compound & space group & lab value & method & theoretical band-gap energy [eV] \\
\hline
tetragonal Bi2OS2 & P4/nmm, #129 & optical gap 0.99 eV (from a Tauc plot that assumes a direct transition, at an unstated temperature, by diffuse reflectance, on a powder) & r2SCAN+D3(BJ) & 1.11 \\
cubic BaNiO6SbSr & F-43m, #216 & - & optB88-vdW & 0.00 \\
tetragonal GeNbTi & I4/mmm, #139 & - & LDA & 0.00 \\
orthorhombic B2NbNi & Pnma, #62 & - & HSE12 & 0.00 \\